Simulation summary

r²SCAN run on Zr2Pb (Pnma) finished: volume = 23 A^3/atom
r²SCAN run on BaBeGeO4 (Pna21) finished: volume = 14 A^3/atom
GGA-PBEsol run on pyrochlore yttrium dititanate (Fd3̄m) finished: volume = 12 A^3/atom [measured: volume = 11.70 Å³/atom (293 K, diffraction)]
r²SCAN run on Ni₁₂Cu₂Al₁₃Ge₂ (P3̄m1) finished: volume = 12 A^3/atom
GGA-PBEsol run on ScHfN2 (P4/mmm) finished: volume = 11 A^3/atom
HSE06+D3 run on PtMo₁₂S₂₄ (P3m1) finished: volume = 17 A^3/atom
r²SCAN run on Zr₂₄AsO₄₇ (P1) finished: volume = 12 A^3/atom
r²SCAN run on zirconium(IV) oxide (P2₁/m) finished: volume = 12 A^3/atom [measured: ZrO2 (P21/c): volume = 11.88 Å³/atom (diffraction)]
r2SCAN+rVV10 run on Ba₃₂Ga₁₂O (P1̄) finished: volume = 41 A^3/atom
HSE06 run on BaZn₃(NH₂)₃F₅ (P1) finished: volume = 14 A^3/atom
r²SCAN run on LuZnBe(PO₄)F₄ (Cm) finished: volume = 12 A^3/atom
r2SCAN+U run on Mg₅Co₂O₈ (Immm) finished: volume = 10 A^3/atom